Calculated properties

We ran PBE on ScInN2 in No. 115 (remark: doubtful: it includes the strain energy of another functional's geometry) and found that its formation energy per atom is -0.7 eV atom⁻¹.
We ran PBEsol on L12 Zr3Al and found that its formation energy per atom is -0.3 eV atom⁻¹.
When CoPtCuAl3 in P4mm is calculated with PET-OMat-S (machine-learned potential), the formation energy per atom is -0.6 eV atom⁻¹.
When wurtzite BP in P63mc is calculated with MS2, the formation energy per atom is -0.5 eV atom⁻¹. Measurements on BP (cubic, F-43m) find a formation enthalpy of -115.5 kJ/mol (298 K).
We ran PET-MAD-S 1.6 (machine-learned potential) on Sc3AlN in Pm-3m and found that its formation energy per atom is -1.2 eV atom⁻¹.
When LuAuSn in No. 216 is calculated with PET-OMAD-S (machine-learned potential), the formation energy per atom is -0.8 eV atom⁻¹.
When GaAl2As2Sb in No. 119 is calculated with PBEsol, the formation energy per atom is -0.3 eV atom⁻¹.
When L10 AuCu is calculated with PBEsol, the formation energy per atom is -0.1 eV atom⁻¹. In the lab, it shows a formation enthalpy of -18 kJ/mol (at 320 K, by liquid tin solution calorimetry).